Simulation summary

According to DFT (r2SCAN), Au$_2$CdI$_4$ (space group I$\bar{4}$2m, #121) has a conduction-band effective mass of 0.19 m0.

At the r2SCAN-L level, CsKRb2Te2 (space group P-3m1) shows a hole effective mass (harmonic mean over directions) of 0.609 m0.

At the PET-OMat-S (machine-learned potential) level, B$_7$NAs$_6$ (space group R3, #146) shows a V/N of 12.6 Å³/atom.

At the r2SCAN+D4 level, spinel zinc gallate (space group Fd$\bar{3}$m, #227) shows a total (electronic + ionic) dielectric constant of 10.3. Experimentally, ZnGa2O4 (Fd-3m) has a static permittivity of 11.3 (single crystal, capacitance).

According to PET-MAD-S 1.6 (machine-learned potential), PbWO$_3$ (space group Pm$\bar{3}$m, #221) has a longitudinal acoustic velocity (polycrystalline average) of 4.985 km s⁻¹, a polycrystalline shear wave velocity of 2.260 km s⁻¹ and a Debye temperature from elastic constants of 324.2 K.

According to DFT (r2SCAN), AlBr$_2$I (space group Cmcm, #63) has a V/N of 32.7 Å³/atom.

At the DFT (r2SCAN) level, Na$_2$Pd$_3$O$_4$ (space group Immm, #71) (+2% uniaxial strain along [001], other dimensions held) shows a theoretical band gap of 0.55 eV.

According to hybrid DFT (HSE06), Zr3SSeTe4 (space group P3m1) has a DOS near E$_F$ (about ±0.2 eV) of 0.103 states/eV per atom.

At the TPSSh level, K$_2$CoF$_2$Br$_2$ (space group C2/m, #12) shows a net magnetization of 0.43 μB/atom.

At the DFT (r2SCAN) level, MnAl2Te4 (space group I-42m) (+2.25% shear strain between [001] and [110]) shows a maximum zone-centre phonon frequency ω$_{max}$ of the modelled cell of 366.4 cm⁻¹, a largest atomic spin magnetic moment of 4.486 μ_B, a strain energy E$_s$ of 0.967 meV atom⁻¹ and a shear stress σ$_s$ of 0.434 GPa.

According to MACE-MPA-0 (machine-learned potential), FeRuRhGe (space group F$\bar{4}$3m, #216) has a longitudinal acoustic velocity (polycrystalline average) of 5.870 km s⁻¹, a polycrystalline shear wave velocity of 2.823 km s⁻¹ and a Debye temperature from elastic constants of 394.4 K.

According to HSE06+D3(BJ), HfSnTe4 (space group C2/m, monoclinic) has a V/N of 29.3 Å³/atom.

According to hybrid DFT (HSE06), LaNaO$_2$ (space group R$\bar{3}$m, #166) has a theoretical smallest valence-to-conduction band gap at the same k-point of 3.454 eV.

At the r2SCAN-L level, Mn$_3$B$_4$ (space group Immm, #71) shows a DOS near E$_F$ (about ±0.4 eV) of 0.441 states/eV per atom, a spin polarization P close to the Fermi level of 10.14 % and a largest atomic spin magnetic moment of 2.209 μ_B. In the lab, it shows an ordered moment of 2.92 μB (for Mn, the larger of two Mn sites' saturated moments, by neutron diffraction).

At the hybrid DFT (HSE06) level, ordered ZnS$_{0.25}$Se$_{0.75}$ (space group Pmmm, #47) shows a V/N of 18.3 Å³/atom.

According to DFT (PBEsol), ordered Sc$_{0.5}$In$_{0.5}$N (space group R3m, #160) (remark: without LO-TO splitting) has a maximum zone-center phonon frequency (no LO-TO splitting) of 587 cm⁻¹.

At the MACE-MPA-0 (machine-learned potential) level, K2AgAuTe2 (space group P-6m2) shows a shear modulus (VRH average) of 12.12 GPa, an aggregate Young's modulus Y (VRH) of 31.01 GPa, a C$_{11}$ of 70.14 GPa, a C$_{12}$ of 36.83 GPa, a C$_{13}$ of 5.80 GPa and a C$_{33}$ of 22.21 GPa.

According to OFR2, Pt2CuGa (space group P4/mmm) has a V/N of 13.8 Å³/atom.

According to B3LYP, cuprite copper(I) oxide (+3% uniaxial strain along [110], other dimensions held) has a theoretical band gap of 2.40 eV. As measured, unstrained Cu2O (Pn-3m) has a band gap of 2.17 eV (0 K).

At the DFT (r2SCAN) level, ZrNi2Ge (space group P63/mmc) shows a 300 K lattice-scattering resistivity in the basal plane of 25.83 μΩ·cm, a phonon-limited electrical resistivity ρ$_c$ at 300 K of 107.1 μΩ·cm, a total EPC strength λ of 0.444 and an average distance an electron travels between collisions at 300 K of 5.624 nm.

According to DFT (r2SCAN), Sc3Al3PNO6 (space group Cm) has a maximum zone-centre phonon frequency ω$_{max}$ of the modelled cell of 718.0 cm⁻¹.

At the r2SCAN+rVV10 level, BaSnV$_2$O$_8$ (space group P$\bar{3}$m1, #164) shows a V/N of 16.1 Å³/atom.

According to HISS+SOC, BaZrV2O8 (space group P-3m1) has a theoretical smallest valence-to-conduction band gap at the same k-point of 5.453 eV, a shear modulus (VRH average) of 31.39 GPa, an aggregate Young's modulus Y (VRH) of 82.29 GPa, a C$_{11}$ of 140.1 GPa, a C$_{12}$ of 69.35 GPa and a C$_{13}$ of 38.31 GPa.

At the DFT (PBEsol) level, LiIrBiAsO$_6$ (space group R3, #146) (remark: doubtful: the cell and its end members may not have kept one structure) shows a ΔE$_{mix}$ vs. R3 LiIrBi$_2$O$_6$ and R3 LiIrAs$_2$O$_6$ of -50.56 meV atom⁻¹.